- ordered W0.5Mo0.5O3 (space group P4/n): HSE calculated bandgap 1.57 eV
- Ag1 Co1 (space group Pm-3m): GGA-PBE net magnetization 0.85 μB per atom
- ordered AlP0.5As0.5 (space group P-4m2): SevenNet-0 (machine-learned potential) B0 83 GPa
- molybdenum diselenide, two-dimensional crystal: GGA-PBE mean in-plane stiffness (2D Young's modulus) 103.7 N/m
- La1 Mn2 Na1 O6 (space group P4/mmm), ferromagnetically ordered: DFT-LDA (remark: doubtful) density of electronic states g(E) within roughly 0.2 eV on either side of the Fermi level 0.240 states/eV per atom, DOS spin polarization near EF 86.19 %
- C1 Mo1 N1 Ti1 (space group R3m): SCAN (remark: doubtful: it includes the strain energy of another functional's geometry) enthalpy of formation -0.84 eV atom⁻¹
- α-beryllium chloride: PBE+D3(BJ) lattice constant a 5.168 Å, b 9.771 Å, unit-cell edge length c 5.205 Å, ρ 2.019 g/cc, ⟨dNN⟩ 2.032 Å [measured: a = 5.285, b = 9.807, c = 5.227 Å (diffraction, on the paper's own axes), density = 1.9 g/cm³ (orthorhombic)]
- Ge1 Sb7 Zr4 (space group Pm), +1.6% biaxial strain parallel to (001): LAK density of electronic states g(E) within roughly 0.4 eV on either side of the Fermi level 0.283 states/eV per atom
- ordered Mg0.75Zn0.25S (space group Pm-3m), under 6 GPa: GGA-PBEsol H − H(R-3m) 0.26 meV per atom
- Pb2HfTiO6 (space group Pmm2), +1% biaxial strain in the (100) plane, other dimensions held: GGA-PBE calculated bandgap 2.37 eV
- Ga1 In2 P1 Sb2 (space group I-4m2), uniaxial strain ∥ [001]: +1%: revTPSS cell volume per atom 29.9 Å^3/atom
- ZrGeSiO6 (space group P2), at 10 GPa: GLLB-SC (remark: doubtful) orientationally averaged effective hole mass (harmonic average) 3.676 m_e
- Al1 Bi1 O6 Sr2 (space group Fm-3m), in the unit cell of Sr2AlTaO6: DFT-LDA calculated bandgap 0.60 eV
- Ca2Mg2OF6 (space group Pmmn): GGA-PBEsol maximum distance from O to its first-shell neighbors 2.237 Å
- ordered Ge0.5Si2.5N4 (space group I-4): r²SCAN cell volume per atom 9.8 Å^3/atom
- C16 Zr2Fe: GGA-PBEsol lattice constant a 6.177 Å, unit-cell edge length c 5.645 Å, ρ 7.349 g/cc, ⟨dNN⟩ 2.672 Å [measured: a = 6.385, c = 5.596 Å (Al2Cu type)]
- ordered Sn0.5Ge0.25Si0.25 (space group R3m), uniaxial strain ∥ [11-20]: -1.2%: GGA-PBE lattice constant a 4.312 Å, unit-cell edge length c 21.67 Å, ρ 4.868 g/cc, ⟨dNN⟩ 2.609 Å, shortest center-to-vertex distance in the Ge coordination polyhedron 2.569 Å, maximum distance from Ge to its first-shell neighbors 2.685 Å
- Ti3C2 MXene (space group P63/mmc): GGA-PBE enthalpy of formation -0.76 eV atom⁻¹
- Fe1 Nb1 P1 (space group F-43m): r²SCAN calculated bandgap 0.72 eV
- Hg5S3SeTe (space group Imm2), at 8 GPa: PET-OMat-S+D3(BJ) (machine-learned potential) cell volume per atom 25.2 Å^3/atom
- ordered Hf0.5Zr0.5O2 (space group Pc), -0.5% biaxial strain parallel to (001): GGA-PBE E_strained − E_unstrained 0.741 meV per atom, average in-plane stress (tensile positive) -2.110 GPa
- Co1 Pt1 W6 (space group Pm-3): GGA-PBEsol enthalpy of formation 0.08 eV atom⁻¹
- Co2 Cu1 Ta1 (space group P4/mmm): GGA-PBE (remark: doubtful) c-axis Drude plasma frequency 2.462 eV
- MgCd3Zn4O8 (space group P3m1), +1% biaxial strain in the (0001) plane: MACE-MPA-0 (machine-learned potential) cell volume per atom 14.1 Å^3/atom